Computed values

Calculations on BaSrHfSnO6 in I-4, #82 with DFT (PBEsol) yield a computed direct band gap of 3.690 eV.
With GFN1-xTB (tight binding), we obtain for GeSi2N4 in Pm, #6 (-0.8% uniaxial strain parallel to [001]) a computed direct band gap of 4.051 eV.
With PBE0@PBE, we obtain for rock-salt ZnO in Fm-3m (+2% biaxial strain in the (111) plane) a computed direct band gap of 3.679 eV. Experiment gives unstrained ZnO (P63mc) a band gap of 3.4 eV.
Calculations on zinc-blende boron monophosphide with GW (G₀W₀@PBE) yield a computed direct band gap of 4.282 eV. Experimentally, BP (F-43m) has a smallest direct gap of 4.25 eV (film, photo- and electroreflectance).
Calculations on Mg2Zn2Si4P3N5 in P1, #1 (+2% uniaxial strain parallel to [100]) with PBE+D4 yield a computed direct band gap of 2.010 eV.
With PBEsol+D3, we obtain for dicopper selenide (Cu2Se) in Pn-3m, #224 (at 3 GPa) a computed direct band gap of 1.621 eV. Measurements on Cu2Se (fluorite, Fm-3m) at ambient pressure find a band gap of 1.2 eV (300 K, direct, uncertain).
With DFT (PBEsol), we obtain for Bi5Sb3S12 in Pm a computed direct band gap of 1.165 eV.
Calculations on Ti3SiO8 in Pm, #6 with HSE06 hybrid DFT yield a computed direct band gap of 4.569 eV.
Calculations on a two-dimensional crystal of MoWS4 (molybdenum tungsten sulfide) (+1.5% in-plane uniaxial strain perpendicular to the shortest lattice vector) with LAK yield a computed direct band gap of 1.817 eV.
Calculations on HfOS in P213 with HSE06 hybrid DFT yield a computed direct band gap of 4.729 eV.
With HSE06 hybrid DFT, we obtain for rock-salt SnTe in Fm-3m (on the lattice of PbTe) a computed direct band gap of 0.335 eV. In experiments on unstrained SnTe (NaCl type, Fm-3m), the band gap is 0.18 eV (at L).
With HSE06@PBE, we obtain for Mg2Zn2STe3 in Pm, #6 ((001) plane strained biaxially by +1.6%) a computed direct band gap of 1.354 eV.
Calculations on InAlN2 (indium aluminum nitride) in P3m1, #156 (+1.5% uniaxial strain parallel to [0001]) with PBE0 yield a computed direct band gap of 2.631 eV. In experiments on Al0.5In0.5N (alloy, wurtzite, P63mc), the optical gap is 2.56 eV (film, sputtered on sapphire, degenerate n-type 10^20-10^21 cm-3, Burstein-Moss shifted).
With DFT (PBEsol), we obtain for T1-phase sodium metaniobate in Cmcm, #63 ((001) plane strained biaxially by -1.5%) a computed direct band gap of 1.785 eV. Experiment gives unstrained NaNbO3 (Pbcm) a smallest direct gap of 4.45 eV (295 K, spectroscopic ellipsometry).
With HSE06@PBE, we obtain for a sheet of TlGaTe2 (-1.5% uniaxial strain in its plane, at right angles to a shortest lattice vector) a computed direct band gap of 1.266 eV.
Calculations on PbZnS2 (lead zinc sulfide) in R-3m, #166 (at 6 GPa) with LAK yield a computed direct band gap of 1.929 eV.
Calculations on Sr2SeCl2 in Ibam, #72 with PBE+D3(BJ) yield a computed direct band gap of 2.675 eV.
Calculations on Sr4Nb2O9 (strontium niobium oxide) in P-3m1, #164 (using the Ba4Nb2O9 cell parameters) with SCAN yield a computed direct band gap of 3.282 eV.
Calculations on scandium oxysulphide (Sc2O2S) in P6_3/mmc, #194 with DFT (PBEsol) yield a computed direct band gap of 2.662 eV.
Calculations on YSc2InN4 (yttrium scandium indium nitride) in I-4m2, #119 (+2.25% (001) biaxial strain, out-of-plane dimension fixed) with DFT (PBEsol) yield a computed direct band gap of 0.686 eV.
Calculations on Mg2GeSiN4 in Pc with HSE06@PBE yield a computed direct band gap of 5.024 eV.
Calculations on InGa3Se3S in P3m1, #156 ((0001) plane strained biaxially by -2.4%) with PBE+D3(BJ) yield a computed direct band gap of 1.295 eV.
With HSE06@PBE, we obtain for zinc-blende hafnium(IV) carbide (remark: doubtful: the step to a band edge, which was taken from another method's bands, may not hold here) a computed direct band gap of 0.917 eV.
Calculations on Pb2HfTiO6 (lead hafnium titanium oxide) in Pmm2, #25 with LAK yield a computed direct band gap of 2.957 eV.